Simulation summary

aluminum monophosphide (AlP) [F$\bar{4}$3m], at the lattice parameters of AlAs; HSE06@PBE; computed band gap 2.47 eV [experimental value: unstrained AlP (F-43m): band gap 2.45 eV (300 K)]
Mg$_4$Ta$_2$Se$_9$ [P$\bar{3}$c1]; HSE06@PBE; computed band gap 1.35 eV
AlB$_5$As$_6$ [Amm2], under 0.5 GPa pressure; GFN1-xTB (tight binding); computed band gap 0.00 eV
PbZnSSe [P3m1], under 4 GPa pressure; HSE06@PBE; computed band gap 1.15 eV
Hf$_3$TiSe$_8$ [Pmm2]; HSE06+D3(BJ); computed band gap 1.07 eV
cubic BaTiO3 [Pm-3m], at 3 GPa; GW (G₀W₀@PBE); computed band gap 3.08 eV [experimental value: BaTiO3 (Pm-3m) at ambient pressure: band gap 3.41 eV (thermal gap from high-temperature equilibrium conductivity (above 600 C), conductivity minimum vs PO2)]
Cd$_2$SSe [P$\bar{4}$m2], +1.5% isotropic strain within the (110) plane; HSE06@PBE; computed band gap 1.42 eV
InAl$_2$Sb$_3$ [Imm2]; HSE06@PBE; computed band gap 1.21 eV
1T'-tantalum(IV) telluride, under uniaxial strain of -4.5% in the [100] direction; PBE+D3(BJ); computed band gap 0.00 eV [experimental value: unstrained TaTe2 (C2/m): band gap 0 eV (metallic, no gap)]
rocksalt magnesium selenide [Fm$\bar{3}$m]; HSE06@PBE; computed band gap 2.71 eV [experimental value: MgSe (zinc blende, F-43m): band gap 4.05 eV (300 K)]
SnGeO$_4$ [Cmmm]; GW (G₀W₀@PBE); computed band gap 2.26 eV
InGa$_2$AlSb$_4$ [Pm]; HSE06@PBE; computed band gap 0.91 eV